First-principles data

evGW0@PBEsol predicts that tetragonal CdSnZn2Te4 (space group I-4) has a calculated band gap of 0.9 eV.
PET-MAD-S 1.6 (machine-learned potential) predicts that Y6MoO12 (space group R-3) (-3% uniaxial strain along [11-20]) has an energy relative to the unstrained cell of 6.616 meV/atom and a uniaxial stress, positive in tension of -5.238 GPa.
r2SCAN+SOC gives Rh (space group P63/mmc) (+1% biaxial strain in the (0001) plane) a volume of 14 Å³/atom. Measurements on unstrained Rh (Fm-3m) find a volume of 13.75 Å³/atom (diffraction).
r2SCAN gives monoclinic ordered MgS0.25Se0.25Te0.5 (space group Cm) (remark: without LO-TO splitting) a highest zone-center phonon of 337 cm-1.
LDA gives Ba2SrTl3S3Cl3 (space group Cm) a formation energy of -1.8 eV/atom.
PET-OMAD-S (machine-learned potential) predicts that rhombohedral In2B3P3As2 (space group R3m) has a lowest optical phonon at the zone centre (negative if imaginary) of -26.15 cm⁻¹.
PET-MAD-S 1.6 (machine-learned potential) gives GeSi7C2 (space group R3m) (-3% biaxial strain in the (0001) plane, other dimensions held) an energy relative to the unstrained cell of 22.42 meV/atom and a mean in-plane stress, positive in tension of -7.704 GPa.
PBE0 predicts that tetragonal ordered MgS0.5Se0.5 (space group I-42d) has a calculated band gap of 4.6 eV.
PBEsol gives cubic CuRh3Al4 (space group Im-3m) a formation energy of -0.9 eV/atom.
LDA gives Sc3Ir2Sn (space group P4/mmm) a density of states within about 0.4 eV of the Fermi level of 0.464 states/eV per atom.
r2SCAN predicts that rhombohedral Na2CaSnCl6 (space group R3) has a formation energy of -2.0 eV/atom.
PBEsol gives rhombohedral ScCoH6 (space group R-3m) (remark: doubtful) a mean electronic relative permittivity of 13.44 and a long-wavelength refractive index (mean over directions) of 3.667.
PBEsol predicts that hexagonal BaPtS (space group P6_3/mmc) has a formation energy of -1.2 eV/atom.
PET-OMat-S (machine-learned potential) predicts that rhombohedral Hg4SnS4Te (space group R3m) (remark: without LO-TO splitting) has a highest zone-center phonon of 186 cm-1.
r2SCAN gives trigonal HfZr3Ti2N6 (space group P-3m1) a lattice constant a of 3.163 Å, a lattice constant c of 15.44 Å, a density of 7.847 g/cm³ and a mean distance to the nearest neighbour of 2.209 Å.
HSE06 gives tetragonal AgInTe2 (space group I-42d) (-2.4% biaxial strain in the (100) plane) a volume of 34 Å³/atom. In the lab, unstrained AgInTe2 (I-42d) shows a volume of 33.02 Å³/atom (diffraction).